Simulation summary

Experiment gives GaSe (P63/mmc) an optical gap of 3.3 eV (nanostructure, 1 layer, cathodoluminescence). A freestanding sheet of beta-gallium selenide (2 ML) was studied in LDA+SOC, where its calculated band gap equals 1.4 eV.
rubidium sodium fluoride (RbNaF2) [P4/mmm] was studied in r2SCAN, where its lattice constant a equals 3.744 Å, its lattice constant c equals 5.281 Å, its density equals 3.286 g/cm³, its mean distance to the nearest neighbour equals 2.641 Å and its shortest distance between two atoms equals 2.641 Å.
FeCoPtNi [Pmm2] was studied in EAM (force field), where its volume equals 12 Å³/atom.
the (11-20) C3 Ge1 Si3 Sn1 surface [P3m1] (thickness t = 8.3 Å) was studied in r2SCAN, where its ionization energy equals 4.6 eV.